formula  space group  case  observed  method  remark  ω_max(Γ) [cm^-1]
ScAu  Pm-3m  -  -  PBEsol  without LO-TO splitting  151
CHf2N2Nb  I4mm  -  -  PBEsol  without LO-TO splitting  610
cubic cesium cadmium chloride  Pm-3m  at 1.5 GPa  -  PBEsol  without LO-TO splitting  261
ZnCdTe2  P-4m2  -  -  PBEsol  without LO-TO splitting  173
fluorite-type germanium dioxide  -  -  GeO2 (rutile, P42/mnm): highest zone-centre phonon 870 cm⁻¹ (B2g Raman)  PBEsol  without LO-TO splitting  538
B20 cobalt monosilicide  P213  -  highest zone-centre phonon 420 cm⁻¹ (single crystal, infrared reflectivity)  PBEsol  without LO-TO splitting  441
ordered Ga0.75Al0.25Sb  P-4m2  -  -  PBEsol  without LO-TO splitting  329
sodium iodide  Fm-3m  -  NaI (Fm-3m): highest zone-centre phonon 115 cm⁻¹ (film, far-infrared transmission)  PBEsol  without LO-TO splitting  118
rock-salt SnAs  Fm-3m  -  -  PBEsol  without LO-TO splitting  98
C3HfTi2  P-3m1  -  -  PET-OMat-S (machine-learned potential)  without LO-TO splitting  671
Nb2ZrTiN4  P4mm  -  -  PBEsol  without LO-TO splitting  615
SrP  P-62m  -  -  PBEsol  without LO-TO splitting  423